DFT results

DFT-PBEsol gives YFeB2O6 (space group No. 148) (remark: not the ground state) a net magnetic moment μ of 0.50 μB/atom.
B3LYP predicts that CaY2F8 (space group No. 12) has a bulk modulus of 59 GPa.
DFT-r2SCAN predicts that MgZnCd2TeSe3 (space group No. 8) has an average distance from Te to its 4 nearest neighbors of 2.721 Å and an average distance from Se to its 4 nearest neighbors of 2.612 Å.
DFT (LDA) gives Li2CaOS (space group No. 123) a hole effective mass mh* harmonically averaged over directions of 0.689 m_0.
Experiment gives Ga2Te5 (I4/m) a smallest direct gap of 1.36 eV (film, optical absorption corrected for scattering). LDA+SOC predicts that Ga2Te5 (space group I4/m) (+2.4% shear strain between [001] and [110]) has a calculated smallest valence-to-conduction band gap at the same k-point of 0.918 eV.
PET-MAD-S 1.6 (machine-learned potential) predicts that Na2ThAu2Se4 (space group No. 12) (remark: without LO-TO splitting) has a highest Γ-point phonon frequency of 192 cm⁻¹.
DFT-PBEsol predicts that In2SnO5 (space group No. 63) has a calculated smallest valence-to-conduction band gap at the same k-point of 1.416 eV.
PBEsol+SOC gives NbAg2Cu (space group No. 123) a largest local spin magnetic moment μ_spin of 0.000 μB.
DFT-PBEsol predicts that ZrTiVN3 (space group P312) has a lowest ω_opt(Γ) (< 0 if imaginary) of 162.6 cm⁻¹.
DFT-PBEsol predicts that Mg2As2S4BrCl (space group No. 8) has an atomic volume of 21.1 A^3/atom.
In experiments on BaSi2 (orthorhombic, Pnma), the highest zone-centre phonon is 486 cm⁻¹ (film, Raman microscopy). DFT-r2SCAN gives orthorhombic barium silicide (space group No. 62) (+1.6% biaxial strain in (010), no Poisson relaxation) (remark: without LO-TO splitting) a highest Γ-point phonon frequency of 500 cm⁻¹.
DFT-r2SCAN gives Zr2VW (space group No. 166) an electronic density of states near the Fermi level (within about 0.4 eV) of 1.188 states/eV per atom and a largest local spin magnetic moment μ_spin of 2.493 μB.